Calculated properties

## monoclinic AsGa$_2$In$_2$Sb$_3$ (space group Cm, no. 8)
PBEsol results
calculated E$_{gap}$: 0.00 eV

## PtNi4Si10 (space group Immm)
PBE results
calculated E$_{gap}$: 0.00 eV

## double perovskite AgAsCl$_6$Cs$_2$, [001] axis strained uniaxially by -1.2%
HSE06@PBE results
calculated E$_{gap}$: 2.22 eV

## trigonal C$_5$Si$_4$Sn (space group P3m1, no. 156)
r2SCAN results
calculated E$_{gap}$: 0.95 eV

## orthorhombic tantalum pentoxide (space group Cmmm, no. 65), (100) biaxial strain, ε = +1%
GLLB-SC results
calculated E$_{gap}$: 4.45 eV
experiment: unstrained Ta2O5 (Amm2): band gap 4.0 eV (powder, diffuse reflectance)

## orthorhombic Si$_5$Sn (space group Imm2, no. 44), external pressure of 0.5 GPa
GW (G0W0 from PBE) results
calculated E$_{gap}$: 0.79 eV

## tetragonal tin dioxide (space group P4$_2$/nmc, no. 137)
r2SCAN results
calculated E$_{gap}$: 1.49 eV
experiment: SnO2 (rutile, P42/mnm): band gap 3.8 eV (powder, UV-vis-NIR diffuse reflectance)

## monoclinic heptascandium decachloride (space group C2/m, no. 12), (001) biaxial strain, ε = -1.5%
r2SCAN results
calculated E$_{gap}$: 0.00 eV

## tetragonal MoO$_{12}$W$_3$ (space group P4/mmm, no. 123), (110) biaxial strain, ε = -1%
LDA results
calculated E$_{gap}$: 0.19 eV

## cubic Cs$_2$F$_6$RbY (space group Fm$\bar{3}$m, no. 225)
r2SCAN results
calculated E$_{gap}$: 7.22 eV

## NiAs-type titanium arsenide
optB86b-vdW results
calculated E$_{gap}$: 0.00 eV

## As2Se3, sheet
HSE06@PBE results
calculated E$_{gap}$: 2.15 eV